First-principles data

Calculations on tetragonal SrC2 [I4/mmm] with rev-vdW-DF2 yield a lattice constant a of 4.074 Å and a lattice constant c of 6.779 Å. In the lab, it shows a = 4.11 Å.
With HSEsol, we obtain for RbCaF3 [Pm-3m] a volume of 17 Å³/atom. In experiments on it, the volume is 17.56 Å³/atom (diffraction).
Calculations on Yb [Fm-3m] with PBE yield a longitudinal speed of sound of 2.15 km/s, a transverse speed of sound of 1.27 km/s and a Debye temperature of 118 K. In experiments on Yb (fcc, Fm-3m), the longitudinal speed of sound is 1820 m/s. In experiments on Yb (phase not stated), the Debye temperature is 120 K (low-temperature limit, approximate).
Calculations on ZrW2O8 [P213] with vdW-DF-cx yield a bulk modulus of 94 GPa. Experimentally, it has a bulk modulus of 75.5 GPa (alpha, cubic, single crystal, 300 K, pulse-echo ultrasound).
With RPBE, we obtain for chalcopyrite-type ZnSiP₂ a formation energy of -0.3 eV/atom. Experiment gives it a formation enthalpy of -123.9 kJ/mol.
With LDA, we obtain for La2S3 [Pnma] a formation energy of -2.3 eV/atom. Measurements on La2S3 (Pnma) find a formation enthalpy of -1184 kJ/mol, or -2.454 eV per atom.
Calculations on α-MoO₃ with revPBE (remark: it relaxed far from the starting structure) yield a volume of 17 Å³/atom. When it is measured, the volume is 12.69 Å³/atom (diffraction).
With HSEsol, we obtain for monoclinic GaBr₃ [P2₁/c] a lattice constant a of 9.020 Å, a lattice constant b of 5.797 Å, a lattice constant c of 11.218 Å and a cell angle β of 107.86 degrees.
With r²SCANh, we obtain for trigonal MnBr₂ [P3̄m1] a spin moment of Mn of 4.55 μB. When it is measured, the ordered moment is 5 μB (CdI2 type, for Mn).
With G₀W₀@r²SCAN, we obtain for orthorhombic Ag₂VI₃O₁₁ [Pbca] (geometry from r2SCAN plus rVV10 nonlocal correlation) a computed band gap of 2.4 eV.
With rev-vdW-DF2, we obtain for perovskite SrGeO₃ an isotropic shear modulus of 125 GPa, an isotropic Young's modulus of 301 GPa, an isotropic Poisson's ratio of 0.206, an elastic constant C11 of 301 GPa, an elastic constant C12 of 106 GPa and an elastic constant C13 of 106 GPa.
Calculations on β-MnB with r²SCAN+rVV10 yield a net magnetic moment of 1.0 μB/atom. As measured, MnB (Pnma) has a saturation moment per atom of 0.96 μB (extrapolated to 0 K).
With vdW-DF-cx, we obtain for cubic TaC a formation energy of -0.7 eV/atom. Experimentally, it has a formation enthalpy of -35 kcal/mol (298 K).
Calculations on cubic BP with HSE06 yield a computed least direct gap of 4.36 eV. In the lab, BP (F-43m) shows a smallest direct gap of 4.25 eV (film, photo- and electroreflectance).
Calculations on orthorhombic KNb₃O₈ [Cmcm] (geometry: r2SCAN) with LC-ωPBE yield a computed least direct gap of 9.73 eV.
Calculations on CaFeSi2O6 [C2/c] with BEEF-vdW yield a spin moment of Fe of 3.44 μB.
With PBE, we obtain for monoclinic NaCeP₂Se₆ [P2₁/c] a net magnetic moment of 0.1 μB/atom.
Calculations on tetragonal scheelite BiVO4 [I41/a] with r²SCANh yield a formation energy of -2.1 eV/atom.
Calculations on NaCrSi2O6 [C2/c] with r²SCANh yield a computed band gap of 4.3 eV.
Calculations on tetragonal LiGdF₄ [I4₁/a] with vdW-DF2 (remark: in its own antiferromagnetic order) yield a net magnetic moment of 0.0 μB/atom.
With DD-r²SCANH with spin-orbit coupling, we obtain for BaLa2In2Se7 [Pbam] (on the r2SCAN+rVV10 structure) a computed least direct gap of 1.76 eV.
Calculations on vacancy-ordered double perovskite Cs₂TeBr₆ [Fm3̄m] (geometry from r2SCAN plus rVV10 nonlocal correlation) with QSGW yield a computed least direct gap of 4.26 eV.
Calculations on orthorhombic NiSi [Pnma] with vdW-DF3-opt2 yield a lattice constant a of 5.164 Å, a lattice constant b of 3.351 Å and a lattice constant c of 5.584 Å. When NiSi (Pnma) is measured, a = 5.186, b = 3.331, c = 5.625 Å (powder X-ray diffraction, on the paper's own axes).
Calculations on RhSn2 [I4/mcm] with BLYP yield a formation energy of -0.2 eV/atom.